Simulation summary

crystal, symmetry, case, experimental value, functional, remark, result
U2Rh2Ga, P4/mbm, -, -, GGA-PBEsol, -, bulk elastic modulus 149 GPa
ZrSnSe4, Imm2, -, -, HSE06 hybrid DFT, -, theoretical energy band gap 0.9 eV
Fe3GaZn2, P4/mmm, -, -, HSE06 hybrid DFT, doubtful: it includes the strain energy of another functional's geometry, E_f 0.1 eV per atom
AuInGeS4, I-4, -, -, MACE-MPA-0+D3(BJ) (machine-learned potential), -, lowest zone-center optical phonon frequency (negative if imaginary) 23.01 cm⁻¹
CoRhCl6, R-3, -, -, DFT-LDA, -, N(E) within ~0.2 eV of E_F 1.042 states/eV per atom; electron spin polarization in an energy window around E_F -43.98 %; maximum local spin moment 2.328 μB
TiRh, P4/mmm, -, -, HSE06 hybrid DFT, -, N(E) within ~0.2 eV of E_F 0.763 states/eV per atom; mean Fermi speed 5.614 10⁵ m/s
C4H8N2O2Se, P-1, uniaxial strain ∥ [010]: +3%, -, r2SCAN+rVV10, -, mean atomic volume 10 Å3/atom
MnRhAs, P-62m, spins 120° order, "MnRhAs (P-62m): ordered moment = 3.55 μB (for Mn, roughly, at 6 K, by neutron diffraction)", GGA-PBEsol, -, N(E) within ~0.2 eV of E_F 0.923 states/eV per atom; maximum local spin moment 3.291 μB; energy relative to the solution from a ferromagnetic initial guess 200.7 meV per Mn atom
LiAlSe2, I-42d, -2.4% uniaxial strain along [100], -, r2SCAN meta-GGA, -, directional harmonic mean hole mass ⟨1/m_h*⟩⁻¹ 0.632 m0; total energy per atom referenced to zero strain 1.277 meV atom⁻¹; σ_uniaxial (tensile > 0) -0.780 GPa
purple plague (AuAl2), Fm-3m, +2% uniaxial strain along [110], "unstrained AuAl2 (Fm-3m): band gap = 0 eV (a metal, no gap)", HSE12, -, theoretical energy band gap 0.0 eV
Ni3Cu3Ga2, Pmmm, -, -, r2SCAN meta-GGA, -, E_f -0.2 eV per atom
TiNi6Pb, P4/mmm, cell parameters taken from TiNi6Ge, -, PET-OMat-S (machine-learned potential), -, c44 118.0 GPa; ν (Hill average) 0.332; aggregate compressional wave velocity V_P 5.946 km s⁻¹; transverse elastic wave velocity in the polycrystal 2.983 km s⁻¹; θ_D from elastic constants 441.2 K